DFT results

* HfVN$_{2}$ (space group P4/mmm): MACE-MPA-0 (machine-learned potential) single-crystal elastic constant C44 82.78 GPa, ν (Hill average) 0.307, polycrystalline longitudinal elastic wave velocity v$_{l}$ 6.107 km s⁻¹, isotropic aggregate V$_{S}$ 3.224 km s⁻¹, Debye temperature from elastic constants 490.3 K
* rocksalt ZnO, +1% biaxial strain parallel to (001), zero out-of-plane strain: PBEsol strain energy 2.154 meV/atom, average in-plane stress (σ$_{xx}$ + σ$_{yy}$)/2 (tensile > 0) 3.814 GPa
* WMo (space group Imma), initial space group C2/m: r2SCAN+SOC (remark: doubtful: it includes the strain energy of another functional's geometry) structural energy difference relative to the Imma form 1.61 meV/atom
* BeFeNi2 (space group P4/mmm), +2.25% biaxial strain in the (001) plane: LDA total magnetic moment per atom 0.78 μ_B/atom
* In$_{3}$Ga$_{2}$AlSb$_{6}$ (space group Cm): PBEsol shortest Al–X distance (X in the first shell) 2.656 Å, longest Al bond length in the first coordination shell 2.722 Å
* ScSbSe$_{2}$Te (space group R3m): GW (G₀W₀@PBE) computed band-gap energy 0.80 eV
* HgZn2PBi (space group P4mm): PBE+D3(BJ) density 7.855 g/cc, average distance from each atom to its closest neighbor 2.645 Å, cell parameter along the c axis 8.405 Å, ⟨d$_{NN}$⟩ (Bi site, 5-fold coordination) 2.963 Å
* Ta$_{2}$O$_{5}$ (space group Pmm2): HSE06@PBE computed direct gap E$_{g}$,dir 4.542 eV; vs measured: Ta2O5 (Amm2): band gap 4.0 eV (powder, diffuse reflectance)
* CSi9 (space group Cm), -2.4% uniaxial strain along [001]: GFN1-xTB (tight binding) strain energy 6.024 meV/atom, stress along the uniaxial loading direction (positive for tension) -4.111 GPa
* CoCl$_{2}$, two-dimensional (2D) nanosheet, +1.5% uniaxial strain along the shortest lattice vector: PBE (remark: without LO-TO splitting) highest Γ-point phonon frequency 243 cm^-1
* FePO$_{4}$ (space group Cmcm), biaxial ε$_{∥}$ = +1%, (001) plane: PBE (remark: doubtful: the average over energy may be far from the value at the Fermi level itself, and can even change the other way) density of electronic states g(E) within roughly 0.4 eV on either side of the Fermi level 0.220 states/eV per atom, spin polarization P close to the Fermi level -13.92 %
* cubic Laves phase SrIr$_{2}$, biaxial ε$_{∥}$ = +2%, (001) plane: SCAN computed band-gap energy 0.00 eV; vs measured: unstrained SrIr2 (Laves, Fd-3m): band gap 0 eV (a metal, no gap)